1. ScTiInC (P-6m2), +1.8% shear, axes [0001] and [11-20]: DFT-PBE calculated band gap 0.00 eV
2. YGaAl2N4 (Pm): GW (G0W0 from PBE) calculated band gap 3.22 eV
3. SrH2GeO4 (I-42d): HSE06@PBE calculated band gap 6.12 eV
4. InGa2As3 (Cm): DFT (LDA) calculated band gap 0.00 eV
5. InScO3 (R3c): DFT-PBEsol calculated band gap 2.82 eV
6. Hf2TiVO8 (Cm), -0.75% uniaxial strain along [001]: DFT (r2SCAN) calculated band gap 1.08 eV
7. ordered AlTe0.25Se0.25S0.5 (P3m1), under 6 GPa pressure: r2SCAN+D3(BJ) calculated band gap 0.33 eV
8. ordered Ga0.25Al0.75N (Cm), +1% equibiaxial strain in (001): DFT-PBEsol calculated band gap 3.32 eV [experiment: Ga0.25Al0.75N (alloy, P63mc): band gap 5.2 eV (film, doped, 295 K, photoluminescence)]
9. β-trilithium vanadate: r2SCANh calculated band gap 5.31 eV [experiment: optical gap 3.87 eV (single crystal, UV-visible transmission edge)]
10. GeZnSSe (P-6m2), with the lattice vectors of SnZnSSe: optB88-vdW (remark: doubtful: the gap is so narrow that the bands may be crossed or inverted) calculated band gap 0.05 eV
11. zirconium disulphide (P-3m1): B3LYP calculated band gap 1.79 eV [experiment: band gap 1.68 eV (n-type)]
12. BNT (I-42m): DFT (LDA) calculated band gap 2.15 eV [experiment: Bi0.5Na0.5TiO3 (rhombohedral perovskite, R3c): band gap 3.3 eV]